First-principles data

Formula & Symmetry & System & experiment & Theory & Remark & Result \\
\hline
GeYSbTe4 & - & P substituting for Te (next to 3 Ge and 3 Sb) in a sheet, 1 in 16 & - & DFT (LDA) & doubtful & work function 6.16 eV \\
orthorhombic ordered Sc0.25In0.375Al0.375N & Cmm2 & - & - & DFT-PBE & - & lattice constant a 6.744 Å; lattice constant b 6.758 Å; lattice constant c 9.469 Å \\
MoSiC2 & P63mc & (11-20) surface, 4.7 Å film & - & DFT (LDA) & doubtful: it includes the strain energy of another functional's geometry & surface energy 2.07 J/m² \\
hexagonal TaSi2 & - & - & formation enthalpy = -119 kJ/mol (298 K) & DFT (LDA) & doubtful: it includes the strain energy of another functional's geometry & energy of formation -0.58 eV per atom \\
orthorhombic Ta2O5 & Cmmm & - & Ta2O5 (Pmmm): volume = 12.73 Å³/atom (diffraction) & DFT-r2SCAN & - & volume 13.8 Å³ per atom \\
Mg2Zn3O5 & Imm2 & Cu substituting for Mg, 1 in 6 & Zn0.6Mg0.4O (alloy, wurtzite, P63mc): optical gap = 4.35 eV (film, 298 K, approximate, excitonic absorption edge, barrier layers, optical transmittance) & DFT-r2SCAN & - & theoretical widest gap near the Fermi level 0.611 eV; theoretical gap between filled and empty levels 0.600 eV \\
tetradymite-type Sb2SeTe2 & - & freestanding sheet, 2 monolayers & - & HSEsol & - & electron affinity 4.46 eV \\
orthorhombic ordered In0.75Al0.25P & Pmm2 & - & In0.75Al0.25P (alloy, P63mc): band gap = 2.05 eV (nanostructure, 300 K, cathodoluminescence) & HSE06@PBE & - & theoretical band gap 1.64 eV \\